DFT results

Cu3VS4 in P-43m, temperature: 300
functional: Boltzmann equation in PET-MAD, on a structure that the potential relaxed and DFT didn't
κC/(κP + κC) at room temperature (phonon BTE, ML potential): 1.30 %
Γ_4ph/Γ_total of heat-carrying modes (300 K, BTE, ML potential): 14.0 %
mean free path above which phonons carry half of the heat at room temperature (Boltzmann transport, machine-learned potential): 137.0 nm
lattice thermal conductivity along the a axis at room temperature from the Boltzmann transport equation with a machine learning interatomic potential: 8.30 W m-1 K-1
b-axis lattice thermal conductivity at room temperature (machine-learned interatomic potential, phonon BTE): 8.30 W m-1 K-1
κph ∥ c (300 K, BTE, ML potential): 8.30 W m-1 K-1

NaCaI3 in R3c, temperature: 300
functional: Boltzmann equation in PET-MAD, on a structure that the potential relaxed and DFT didn't
κC/(κP + κC) at room temperature (phonon BTE, ML potential): 13.00 %
Γ_4ph/Γ_total of heat-carrying modes (300 K, BTE, ML potential): 16.0 %
mean free path above which phonons carry half of the heat at room temperature (Boltzmann transport, machine-learned potential): 21.0 nm
lattice thermal conductivity along the a axis at room temperature from the Boltzmann transport equation with a machine learning interatomic potential: 0.75 W m-1 K-1
b-axis lattice thermal conductivity at room temperature (machine-learned interatomic potential, phonon BTE): 0.75 W m-1 K-1
κph ∥ c (300 K, BTE, ML potential): 1.00 W m-1 K-1

LiAgCdSnTe2Se2 in C2, temperature: 300
functional: Boltzmann equation in PET-MAD, on a structure that the potential relaxed and DFT didn't
κC/(κP + κC) at room temperature (phonon BTE, ML potential): 5.16 %
Γ_4ph/Γ_total of heat-carrying modes (300 K, BTE, ML potential): 24.3 %
mean free path above which phonons carry half of the heat at room temperature (Boltzmann transport, machine-learned potential): 57.1 nm
lattice thermal conductivity along the a axis at room temperature from the Boltzmann transport equation with a machine learning interatomic potential: 1.40 W m-1 K-1
b-axis lattice thermal conductivity at room temperature (machine-learned interatomic potential, phonon BTE): 1.21 W m-1 K-1
κph ∥ c (300 K, BTE, ML potential): 1.48 W m-1 K-1

LaFe3IrSb12 in R-3, temperature: 300
functional: Boltzmann equation in PET-MAD, on a structure that the potential relaxed and DFT didn't
κC/(κP + κC) at room temperature (phonon BTE, ML potential): 11.00 %
Γ_4ph/Γ_total of heat-carrying modes (300 K, BTE, ML potential): 11.0 %
mean free path above which phonons carry half of the heat at room temperature (Boltzmann transport, machine-learned potential): 12.1 nm
lattice thermal conductivity along the a axis at room temperature from the Boltzmann transport equation with a machine learning interatomic potential: 1.56 W m-1 K-1
b-axis lattice thermal conductivity at room temperature (machine-learned interatomic potential, phonon BTE): 1.56 W m-1 K-1
κph ∥ c (300 K, BTE, ML potential): 1.91 W m-1 K-1

Cu2MoO4 in C2/c, temperature: 300
functional: Boltzmann equation in PET-MAD, on a structure that the potential relaxed and DFT didn't
κC/(κP + κC) at room temperature (phonon BTE, ML potential): 10.44 %
Γ_4ph/Γ_total of heat-carrying modes (300 K, BTE, ML potential): 21.9 %
mean free path above which phonons carry half of the heat at room temperature (Boltzmann transport, machine-learned potential): 8.1 nm
lattice thermal conductivity along the a axis at room temperature from the Boltzmann transport equation with a machine learning interatomic potential: 5.29 W m-1 K-1
b-axis lattice thermal conductivity at room temperature (machine-learned interatomic potential, phonon BTE): 1.15 W m-1 K-1
κph ∥ c (300 K, BTE, ML potential): 1.72 W m-1 K-1

YSc2Ga3O9 in P63cm, temperature: 300
functional: Boltzmann equation in PET-MAD, on a structure that the potential relaxed and DFT didn't
κC/(κP + κC) at room temperature (phonon BTE, ML potential): 5.99 %
Γ_4ph/Γ_total of heat-carrying modes (300 K, BTE, ML potential): 4.0 %
mean free path above which phonons carry half of the heat at room temperature (Boltzmann transport, machine-learned potential): 61.6 nm
lattice thermal conductivity along the a axis at room temperature from the Boltzmann transport equation with a machine learning interatomic potential: 9.19 W m-1 K-1
b-axis lattice thermal conductivity at room temperature (machine-learned interatomic potential, phonon BTE): 9.19 W m-1 K-1
κph ∥ c (300 K, BTE, ML potential): 11.27 W m-1 K-1

KBC5 in Amm2, temperature: 300
functional: Boltzmann equation in PET-MAD, on a structure that the potential relaxed and DFT didn't
κC/(κP + κC) at room temperature (phonon BTE, ML potential): 0.91 %
Γ_4ph/Γ_total of heat-carrying modes (300 K, BTE, ML potential): 6.7 %
mean free path above which phonons carry half of the heat at room temperature (Boltzmann transport, machine-learned potential): 45.0 nm
lattice thermal conductivity along the a axis at room temperature from the Boltzmann transport equation with a machine learning interatomic potential: 6.32 W m-1 K-1
b-axis lattice thermal conductivity at room temperature (machine-learned interatomic potential, phonon BTE): 95.24 W m-1 K-1
κph ∥ c (300 K, BTE, ML potential): 102.73 W m-1 K-1

CuHgO2 in I41/a, temperature: 300
functional: Boltzmann equation in PET-OMat, on a structure that the potential relaxed and DFT didn't
κC/(κP + κC) at room temperature (phonon BTE, ML potential): 7.00 %
Γ_4ph/Γ_total of heat-carrying modes (300 K, BTE, ML potential): 11.0 %
mean free path above which phonons carry half of the heat at room temperature (Boltzmann transport, machine-learned potential): 19.3 nm
lattice thermal conductivity along the a axis at room temperature from the Boltzmann transport equation with a machine learning interatomic potential: 4.11 W m-1 K-1
b-axis lattice thermal conductivity at room temperature (machine-learned interatomic potential, phonon BTE): 4.11 W m-1 K-1
κph ∥ c (300 K, BTE, ML potential): 3.43 W m-1 K-1

LuVNi2SnSi in P-4m2, temperature: 300
functional: Boltzmann equation in PET-MAD, on a structure that the potential relaxed and DFT didn't
κC/(κP + κC) at room temperature (phonon BTE, ML potential): 1.09 %
Γ_4ph/Γ_total of heat-carrying modes (300 K, BTE, ML potential): 2.7 %
mean free path above which phonons carry half of the heat at room temperature (Boltzmann transport, machine-learned potential): 45.9 nm
lattice thermal conductivity along the a axis at room temperature from the Boltzmann transport equation with a machine learning interatomic potential: 10.56 W m-1 K-1
b-axis lattice thermal conductivity at room temperature (machine-learned interatomic potential, phonon BTE): 10.56 W m-1 K-1
κph ∥ c (300 K, BTE, ML potential): 8.84 W m-1 K-1

CaYSbTe in P4/mmm, temperature: 300
functional: Boltzmann equation in PET-MAD, on a structure that the potential relaxed and DFT didn't
κC/(κP + κC) at room temperature (phonon BTE, ML potential): 1.19 %
Γ_4ph/Γ_total of heat-carrying modes (300 K, BTE, ML potential): 13.2 %
mean free path above which phonons carry half of the heat at room temperature (Boltzmann transport, machine-learned potential): 23.2 nm
lattice thermal conductivity along the a axis at room temperature from the Boltzmann transport equation with a machine learning interatomic potential: 8.36 W m-1 K-1
b-axis lattice thermal conductivity at room temperature (machine-learned interatomic potential, phonon BTE): 8.36 W m-1 K-1
κph ∥ c (300 K, BTE, ML potential): 7.62 W m-1 K-1

Mg2Zr2B2TeO12 in P2, temperature: 300
functional: Boltzmann equation in PET-MAD, on a structure that the potential relaxed and DFT didn't
κC/(κP + κC) at room temperature (phonon BTE, ML potential): 5.21 %
Γ_4ph/Γ_total of heat-carrying modes (300 K, BTE, ML potential): 2.2 %
mean free path above which phonons carry half of the heat at room temperature (Boltzmann transport, machine-learned potential): 32.5 nm
lattice thermal conductivity along the a axis at room temperature from the Boltzmann transport equation with a machine learning interatomic potential: 8.14 W m-1 K-1
b-axis lattice thermal conductivity at room temperature (machine-learned interatomic potential, phonon BTE): 4.80 W m-1 K-1
κph ∥ c (300 K, BTE, ML potential): 8.33 W m-1 K-1

CaV2O6 in Cmme, temperature: 300
functional: Boltzmann equation in PET-MAD, on a structure that the potential relaxed and DFT didn't
κC/(κP + κC) at room temperature (phonon BTE, ML potential): 28.20 %
Γ_4ph/Γ_total of heat-carrying modes (300 K, BTE, ML potential): 17.3 %
mean free path above which phonons carry half of the heat at room temperature (Boltzmann transport, machine-learned potential): 7.8 nm
lattice thermal conductivity along the a axis at room temperature from the Boltzmann transport equation with a machine learning interatomic potential: 1.37 W m-1 K-1
b-axis lattice thermal conductivity at room temperature (machine-learned interatomic potential, phonon BTE): 1.91 W m-1 K-1
κph ∥ c (300 K, BTE, ML potential): 1.55 W m-1 K-1

CsCaP in P4/nmm, temperature: 300
functional: Boltzmann equation in PET-MAD, on a structure that the potential relaxed and DFT didn't
κC/(κP + κC) at room temperature (phonon BTE, ML potential): 3.54 %
Γ_4ph/Γ_total of heat-carrying modes (300 K, BTE, ML potential): 14.3 %
mean free path above which phonons carry half of the heat at room temperature (Boltzmann transport, machine-learned potential): 7.9 nm
lattice thermal conductivity along the a axis at room temperature from the Boltzmann transport equation with a machine learning interatomic potential: 3.14 W m-1 K-1
b-axis lattice thermal conductivity at room temperature (machine-learned interatomic potential, phonon BTE): 3.14 W m-1 K-1
κph ∥ c (300 K, BTE, ML potential): 1.03 W m-1 K-1

ZnIn2GeN4 in Pmn21, temperature: 300, grain: 20
functional: Boltzmann equation in PET-MAD, on a structure that the potential relaxed and DFT didn't
κC/(κP + κC) at room temperature (phonon BTE, ML potential): 0.37 %
Γ_4ph/Γ_total of heat-carrying modes (300 K, BTE, ML potential): 3.9 %
mean free path above which phonons carry half of the heat at room temperature (Boltzmann transport, machine-learned potential): 263.6 nm
lattice thermal conductivity along the a axis at room temperature from the Boltzmann transport equation with a machine learning interatomic potential: 32.61 W m-1 K-1
b-axis lattice thermal conductivity at room temperature (machine-learned interatomic potential, phonon BTE): 34.91 W m-1 K-1
κph ∥ c (300 K, BTE, ML potential): 36.22 W m-1 K-1

LiLuPt2Be8 in R3m, temperature: 300
functional: Boltzmann equation in PET-MAD, on a structure that the potential relaxed and DFT didn't
κC/(κP + κC) at room temperature (phonon BTE, ML potential): 7.56 %
Γ_4ph/Γ_total of heat-carrying modes (300 K, BTE, ML potential): 6.2 %
mean free path above which phonons carry half of the heat at room temperature (Boltzmann transport, machine-learned potential): 31.8 nm
lattice thermal conductivity along the a axis at room temperature from the Boltzmann transport equation with a machine learning interatomic potential: 3.88 W m-1 K-1
b-axis lattice thermal conductivity at room temperature (machine-learned interatomic potential, phonon BTE): 3.88 W m-1 K-1
κph ∥ c (300 K, BTE, ML potential): 2.93 W m-1 K-1

Al3SbTe3 in Amm2, temperature: 300
functional: Boltzmann equation in PET-MAD, on a structure that the potential relaxed and DFT didn't
κC/(κP + κC) at room temperature (phonon BTE, ML potential): 1.00 %
Γ_4ph/Γ_total of heat-carrying modes (300 K, BTE, ML potential): 14.0 %
mean free path above which phonons carry half of the heat at room temperature (Boltzmann transport, machine-learned potential): 27.6 nm
lattice thermal conductivity along the a axis at room temperature from the Boltzmann transport equation with a machine learning interatomic potential: 6.67 W m-1 K-1
b-axis lattice thermal conductivity at room temperature (machine-learned interatomic potential, phonon BTE): 3.01 W m-1 K-1
κph ∥ c (300 K, BTE, ML potential): 2.15 W m-1 K-1

MgFeO2 in R-3m, temperature: 300, grain: 20
functional: Boltzmann equation in PET-OMat, on a structure that the potential relaxed and DFT didn't
κC/(κP + κC) at room temperature (phonon BTE, ML potential): 9.21 %
Γ_4ph/Γ_total of heat-carrying modes (300 K, BTE, ML potential): 6.8 %
mean free path above which phonons carry half of the heat at room temperature (Boltzmann transport, machine-learned potential): 3.7 nm
lattice thermal conductivity along the a axis at room temperature from the Boltzmann transport equation with a machine learning interatomic potential: 8.27 W m-1 K-1
b-axis lattice thermal conductivity at room temperature (machine-learned interatomic potential, phonon BTE): 8.27 W m-1 K-1
κph ∥ c (300 K, BTE, ML potential): 5.74 W m-1 K-1

ordered Mg0.25Hg0.75Te in P-43m, temperature: 300
functional: Boltzmann equation in PET-MAD, on a structure that the potential relaxed and DFT didn't
κC/(κP + κC) at room temperature (phonon BTE, ML potential): 9.58 %
Γ_4ph/Γ_total of heat-carrying modes (300 K, BTE, ML potential): 41.6 %
mean free path above which phonons carry half of the heat at room temperature (Boltzmann transport, machine-learned potential): 78.9 nm
lattice thermal conductivity along the a axis at room temperature from the Boltzmann transport equation with a machine learning interatomic potential: 0.95 W m-1 K-1
b-axis lattice thermal conductivity at room temperature (machine-learned interatomic potential, phonon BTE): 0.95 W m-1 K-1
κph ∥ c (300 K, BTE, ML potential): 0.95 W m-1 K-1

Ba9Cd4Sb8Te in Pbam, temperature: 300
functional: Boltzmann equation in PET-MAD, on a structure that the potential relaxed and DFT didn't
κC/(κP + κC) at room temperature (phonon BTE, ML potential): 50.23 %
Γ_4ph/Γ_total of heat-carrying modes (300 K, BTE, ML potential): 17.9 %
mean free path above which phonons carry half of the heat at room temperature (Boltzmann transport, machine-learned potential): 3.0 nm
lattice thermal conductivity along the a axis at room temperature from the Boltzmann transport equation with a machine learning interatomic potential: 0.30 W m-1 K-1
b-axis lattice thermal conductivity at room temperature (machine-learned interatomic potential, phonon BTE): 0.27 W m-1 K-1
κph ∥ c (300 K, BTE, ML potential): 0.48 W m-1 K-1

Bi5Rh7Se11 in R3, temperature: 300
functional: Boltzmann equation in PET-MAD, on a structure that the potential relaxed and DFT didn't
κC/(κP + κC) at room temperature (phonon BTE, ML potential): 1.71 %
Γ_4ph/Γ_total of heat-carrying modes (300 K, BTE, ML potential): 2.2 %
mean free path above which phonons carry half of the heat at room temperature (Boltzmann transport, machine-learned potential): 100.1 nm
lattice thermal conductivity along the a axis at room temperature from the Boltzmann transport equation with a machine learning interatomic potential: 5.52 W m-1 K-1
b-axis lattice thermal conductivity at room temperature (machine-learned interatomic potential, phonon BTE): 5.52 W m-1 K-1
κph ∥ c (300 K, BTE, ML potential): 5.18 W m-1 K-1

CsNiO2 in Cmce, temperature: 300
functional: Boltzmann equation in PET-OMat, on a structure that the potential relaxed and DFT didn't
κC/(κP + κC) at room temperature (phonon BTE, ML potential): 18.65 %
Γ_4ph/Γ_total of heat-carrying modes (300 K, BTE, ML potential): 18.1 %
mean free path above which phonons carry half of the heat at room temperature (Boltzmann transport, machine-learned potential): 6.4 nm
lattice thermal conductivity along the a axis at room temperature from the Boltzmann transport equation with a machine learning interatomic potential: 1.71 W m-1 K-1
b-axis lattice thermal conductivity at room temperature (machine-learned interatomic potential, phonon BTE): 0.63 W m-1 K-1
κph ∥ c (300 K, BTE, ML potential): 1.28 W m-1 K-1

NaAgIn2Te4 in I-4, temperature: 300
functional: Boltzmann equation in PET-MAD, on a structure that the potential relaxed and DFT didn't
κC/(κP + κC) at room temperature (phonon BTE, ML potential): 11.54 %
Γ_4ph/Γ_total of heat-carrying modes (300 K, BTE, ML potential): 27.1 %
mean free path above which phonons carry half of the heat at room temperature (Boltzmann transport, machine-learned potential): 12.4 nm
lattice thermal conductivity along the a axis at room temperature from the Boltzmann transport equation with a machine learning interatomic potential: 0.75 W m-1 K-1
b-axis lattice thermal conductivity at room temperature (machine-learned interatomic potential, phonon BTE): 0.75 W m-1 K-1
κph ∥ c (300 K, BTE, ML potential): 0.66 W m-1 K-1

TlCuCd2Sb2Se6 in I-42m, temperature: 300
functional: Boltzmann equation in PET-MAD, on a structure that the potential relaxed and DFT didn't
κC/(κP + κC) at room temperature (phonon BTE, ML potential): 39.81 %
Γ_4ph/Γ_total of heat-carrying modes (300 K, BTE, ML potential): 17.4 %
mean free path above which phonons carry half of the heat at room temperature (Boltzmann transport, machine-learned potential): 5.2 nm
lattice thermal conductivity along the a axis at room temperature from the Boltzmann transport equation with a machine learning interatomic potential: 0.33 W m-1 K-1
b-axis lattice thermal conductivity at room temperature (machine-learned interatomic potential, phonon BTE): 0.33 W m-1 K-1
κph ∥ c (300 K, BTE, ML potential): 0.36 W m-1 K-1

Gd2Sn2O7 in Fd-3m, temperature: 300
functional: Boltzmann equation in PET-OMat, on a structure that the potential relaxed and DFT didn't
κC/(κP + κC) at room temperature (phonon BTE, ML potential): 16.66 %
Γ_4ph/Γ_total of heat-carrying modes (300 K, BTE, ML potential): 11.5 %
mean free path above which phonons carry half of the heat at room temperature (Boltzmann transport, machine-learned potential): 30.2 nm
lattice thermal conductivity along the a axis at room temperature from the Boltzmann transport equation with a machine learning interatomic potential: 3.04 W m-1 K-1
b-axis lattice thermal conductivity at room temperature (machine-learned interatomic potential, phonon BTE): 3.04 W m-1 K-1
κph ∥ c (300 K, BTE, ML potential): 3.04 W m-1 K-1

CdP2 in Pna21, temperature: 300
functional: Boltzmann equation in PET-MAD, on a structure that the potential relaxed and DFT didn't
κC/(κP + κC) at room temperature (phonon BTE, ML potential): 1.00 %
Γ_4ph/Γ_total of heat-carrying modes (300 K, BTE, ML potential): 7.0 %
mean free path above which phonons carry half of the heat at room temperature (Boltzmann transport, machine-learned potential): 211.6 nm
lattice thermal conductivity along the a axis at room temperature from the Boltzmann transport equation with a machine learning interatomic potential: 7.10 W m-1 K-1
b-axis lattice thermal conductivity at room temperature (machine-learned interatomic potential, phonon BTE): 7.25 W m-1 K-1
κph ∥ c (300 K, BTE, ML potential): 8.15 W m-1 K-1
lab value: CdP2 (P43212): thermal conductivity 15 W/(m K) (single crystal, 300 K)

Cu3TaSe4 in P-43m, temperature: 300
functional: Boltzmann equation in PET-MAD, on a structure that the potential relaxed and DFT didn't
κC/(κP + κC) at room temperature (phonon BTE, ML potential): 1.56 %
Γ_4ph/Γ_total of heat-carrying modes (300 K, BTE, ML potential): 14.1 %
mean free path above which phonons carry half of the heat at room temperature (Boltzmann transport, machine-learned potential): 194.3 nm
lattice thermal conductivity along the a axis at room temperature from the Boltzmann transport equation with a machine learning interatomic potential: 5.97 W m-1 K-1
b-axis lattice thermal conductivity at room temperature (machine-learned interatomic potential, phonon BTE): 5.97 W m-1 K-1
κph ∥ c (300 K, BTE, ML potential): 5.97 W m-1 K-1

Ge13O in Pmma, temperature: 300
functional: Boltzmann equation in PET-MAD, on a structure that the potential relaxed and DFT didn't
κC/(κP + κC) at room temperature (phonon BTE, ML potential): 1.87 %
Γ_4ph/Γ_total of heat-carrying modes (300 K, BTE, ML potential): 10.0 %
mean free path above which phonons carry half of the heat at room temperature (Boltzmann transport, machine-learned potential): 175.1 nm
lattice thermal conductivity along the a axis at room temperature from the Boltzmann transport equation with a machine learning interatomic potential: 28.46 W m-1 K-1
b-axis lattice thermal conductivity at room temperature (machine-learned interatomic potential, phonon BTE): 16.54 W m-1 K-1
κph ∥ c (300 K, BTE, ML potential): 19.61 W m-1 K-1

CdNiPtO4 in Imma, temperature: 300, grain: 50
functional: Boltzmann equation in PET-OMat, on a structure that the potential relaxed and DFT didn't
κC/(κP + κC) at room temperature (phonon BTE, ML potential): 0.99 %
Γ_4ph/Γ_total of heat-carrying modes (300 K, BTE, ML potential): 6.3 %
mean free path above which phonons carry half of the heat at room temperature (Boltzmann transport, machine-learned potential): 126.3 nm
lattice thermal conductivity along the a axis at room temperature from the Boltzmann transport equation with a machine learning interatomic potential: 19.92 W m-1 K-1
b-axis lattice thermal conductivity at room temperature (machine-learned interatomic potential, phonon BTE): 12.88 W m-1 K-1
κph ∥ c (300 K, BTE, ML potential): 13.84 W m-1 K-1